r2SCAN+rVV10 gives Ge<sub>2</sub>C<sub>3</sub> [R3m, rhombohedral] (biaxial ε<sub>∥</sub> = -2.25%, (0001) plane) a (0001) out-of-plane strain of -0.210 %.
DFT (PBEsol) gives MgZnO<sub>2</sub> [P-4m2, tetragonal] (+2.4% biaxial strain parallel to (001), zero out-of-plane strain) an electron band mass of 0.25 mₑ.
PET-MAD-S 1.6 (machine-learned potential) predicts that TiTaCAl [R3m, rhombohedral] (-3% [11-20] uniaxial strain) has a cell volume per atom of 13.8 Å³/atom.
Experiment gives unstrained LiH (Fm-3m) a volume of 8.45 Å³/atom (diffraction). PBE+D2 gives LiH [Fm-3m, cubic] (biaxial ε<sub>∥</sub> = -1.2%, (111) plane) a cell volume per atom of 6.8 Å³/atom.
DFT (PBEsol) gives YAl<sub>3</sub>O<sub>6</sub> [R3, rhombohedral] (using the InAl<sub>3</sub>O<sub>6</sub> cell parameters) a theoretical energy gap of 5.18 eV.
DFT (PBEsol) gives Ru2Pt [P-62m] a D(E) averaged from about 0.2 eV below to about 0.2 eV above E<sub>F</sub> of 1.135 states/eV per atom, a Drude plasma energy ħω_p averaged over directions of 5.612 eV, a ħω_p,ab of 5.325 eV, a c-axis Drude plasma frequency of 6.146 eV, a product of resistivity and electron mean free path, averaged over directions of 6.306 10⁻¹⁶ Ω m² and a basal-plane ρλ of 7.697 10⁻¹⁶ Ω m².
r2SCAN+D3(BJ) gives Mo<sub>2</sub>SSe<sub>3</sub> [P-3m1, trigonal] a formation energy of -0.82 eV atom⁻¹.
DFT (PBEsol) gives Pd<sub>3</sub>Cu<sub>3</sub>Sn<sub>2</sub> [Pmm2, orthorhombic] a formation energy of -0.30 eV atom⁻¹.
EAM (force field) gives TiCo2 [Fd-3m] (on the lattice of ZrCo2) a min. optical phonon freq. at Γ (imag. as negative) of 60.87 1/cm.
AM05 gives Bi3As [Cm] a cell volume per atom of 31.6 Å³/atom.
DFT (PBEsol) predicts that W4MoN5 [Amm2] (+2% uniaxial strain along [010], other dimensions held) has a D(E) averaged from about 0.2 eV below to about 0.2 eV above E<sub>F</sub> of 0.540 states/eV per atom.
PBEsol+D3(BJ) gives an atomically thin sheet of BiAsSTe<sub>2</sub> (using the BiSbSTe<sub>2</sub> cell parameters) a theoretical energy gap of 0.70 eV.
DFT (PBEsol) predicts that Co<sub>4</sub>GaGe<sub>3</sub> [R3, rhombohedral] (biaxial ε<sub>∥</sub> = -1%, (11-20) plane) has a unit-cell parameter c of 7.931 Å, a crystal density of 9.143 g/cm^3, a mean NN distance of 2.353 Å, a distance from gallium to the closest atom in its first coordination shell of 2.391 Å, a maximum first-shell Ga–neighbour separation r<sub>max</sub> of 2.837 Å and a (11-20) out-of-plane strain of 0.894 %.
r2SCAN+rVV10 predicts that an atomically thin sheet of GeTiO<sub>3</sub> has an ionization energy of 6.09 eV.
DFT (PBEsol) predicts that LaBi<sub>2</sub>FeO<sub>6</sub> [R3, rhombohedral] (remark: doubtful) has a reciprocal of the direction-averaged inverse hole effective mass of 2.046 mₑ.
r2SCAN meta-GGA gives LiBiO<sub>3</sub> [R-3, rhombohedral] an electron band mass of 0.39 mₑ.
DFT (PBE) predicts that LiZnSb [P4/nmm, tetragonal] (biaxial ε<sub>∥</sub> = +1.5%, (100) plane) has a cell volume per atom of 21.5 Å³/atom.
HSE06 hybrid DFT predicts that an atomically thin sheet of Ge<sub>2</sub>PBr (-1.2% equibiaxial in-plane strain) has a conduction band minimum below the vacuum level of 4.13 eV.
DFT (PBEsol) predicts that NbTi3Si2Ge2 [Pmmm] (+2% uniaxial strain along [001], other dimensions held) has a D(E) averaged from about 0.2 eV below to about 0.2 eV above E<sub>F</sub> of 0.637 states/eV per atom, an E<sub>strained</sub> − E<sub>unstrained</sub> of 3.937 meV/atom and an applied uniaxial stress (σ > 0 for tension) of 4.644 GPa.
DFT (PBE) gives YBiTe<sub>3</sub> [R3m, rhombohedral] (biaxial ε<sub>∥</sub> = -0.8%, (0001) plane) a theoretical energy gap of 0.74 eV.
DFT (PBE) gives TaP [P-6m2] a D(E) averaged from about 0.2 eV below to about 0.2 eV above E<sub>F</sub> of 0.149 states/eV per atom.
DFT (PBE) predicts that Mg<sub>4</sub>Ge<sub>2</sub>SnSiN<sub>8</sub> [P1, triclinic] has a theoretical smallest valence-to-conduction band gap at the same k-point of 2.466 eV.
PBE0@PBE predicts that SnSSe [R3m] (+1.6% uniaxial strain along [1-100]) has a theoretical smallest valence-to-conduction band gap at the same k-point of 1.935 eV.
EAM (force field) predicts that AuCu<sub>6</sub> [R-3m, rhombohedral] has a bulk modulus B<sub>0</sub> of 124 GPa.
r2SCAN+D3(BJ) gives H<sub>2</sub>SeO<sub>3</sub> [P1, triclinic] (under 4 GPa) a cell volume per atom of 9.3 Å³/atom.
Measurements on unstrained AlN (P63mc) find a band gap of 6.0 eV (direct). HSE06@PBE predicts that wurtzite AlN (-0.75% [11-20] uniaxial strain) has a theoretical smallest valence-to-conduction band gap at the same k-point of 5.596 eV.
WC gives In<sub>2</sub>Al<sub>2</sub>NAs<sub>3</sub> [Pm, monoclinic] (+1.2% [100] uniaxial strain) a D(E) averaged from about 0.2 eV below to about 0.2 eV above E<sub>F</sub> of 0.086 states/eV per atom, an E<sub>strained</sub> − E<sub>unstrained</sub> of 0.558 meV/atom and an applied uniaxial stress (σ > 0 for tension) of 0.692 GPa.
PET-OMat-S (machine-learned potential) gives MgLaHg<sub>2</sub> [Fm-3m, cubic] (-1% [110] uniaxial strain) an E<sub>strained</sub> − E<sub>unstrained</sub> of 0.301 meV/atom and an applied uniaxial stress (σ > 0 for tension) of -0.368 GPa.
DFT (PBE) gives Y<sub>3</sub>Co<sub>13</sub>Si<sub>2</sub> [P6/mmm, hexagonal] a formation energy of -0.27 eV atom⁻¹.
rVV10 predicts that WVS₃Se [P3m1] has a cell volume per atom of 19.0 Å³/atom.
GW (G₀W₀@LDA) predicts that cubic SrZrO<sub>3</sub> [Pm-3m, cubic] (structure relaxed from Pmmm at 5 GPa) has a theoretical energy gap of 5.27 eV.
DFT (PBEsol) predicts that Hf<sub>3</sub>ZrO<sub>8</sub> [P-42m, tetragonal] (biaxial ε<sub>∥</sub> = -1.2%, (001) plane) has a cell volume per atom of 10.7 Å³/atom.